Computed values

NaSrCl3 in R-3 | DD-r2SCANH with spin-orbit coupling | lowest direct band-to-band transition energy minus band gap in DD-r2SCANH 0.00 eV
WMn2B2 in Amm2 | DFT (r2SCAN) | calculated density 10.32 g/cm³ | energy above the lowest-energy combination of other phases 78 meV per atom | cohesive energy (E_coh) 5.69 eV/atom | electronic DOS g(EF) 0.36 per eV per atom
Li9Mg7N8 in F-43m | DFT (r2SCAN) | formation energy from the elements -0.7 eV/atom
Fe5NiAs6 in C2/m | DFT (r2SCAN) | calculated density 7.43 g/cm³ | cohesive energy (E_coh) 3.86 eV/atom | electronic DOS g(EF) 0.453 per eV per atom
1T-Lu2CCl2 in P-3m1 | r2SCAN+rVV10 | net magnetic moment μ 0.0 Bohr magnetons per atom
Ra4BiAsO in I4mm | DFT (r2SCAN) | formation energy from the elements -1.6 eV/atom
potassium molybdate in C2/m, no spin | DFT-PBE | mean atomic volume 19 Å^3/atom; vs experiment: K2MoO4 (C2/m): volume = 18.21 Å³/atom (diffraction)
FeCoRuGe in P4/nmm | DFT (r2SCAN) | mean atomic volume 12 Å^3/atom
sodium tetrafluoroferrate in P21212 | r2SCAN+U | max. atomic moment 4.03 μ_B | saturation magnetization 0.00 T | ferromagnetic stabilization energy relative to the lowest competing magnetic order -52 meV per magnetic atom
As2SeS in P1 | rev-vdW-DF2 | net magnetic moment μ 0.0 Bohr magnetons per atom
Sr3Ti2Nb4O11 in P4/mmm | DFT (r2SCAN) | net magnetic moment μ 0.1 Bohr magnetons per atom
GdU2SbO4 in P4/mmm | DFT (r2SCAN) | calculated smallest direct gap 0.42 eV
cesium hexafluoroscandate in P21/c | DFT (r2SCAN) | formation energy from the elements -3.5 eV/atom
ordered Na0.75Li1.25FeO3 in C2 | r2SCAN+U | mean atomic volume 9 Å^3/atom
AgMnF3 in R-3c | DFT (r2SCAN) | formation energy from the elements -2.2 eV/atom
U2V3P in P63/mmc | DFT (r2SCAN) | net magnetic moment μ 0.0 Bohr magnetons per atom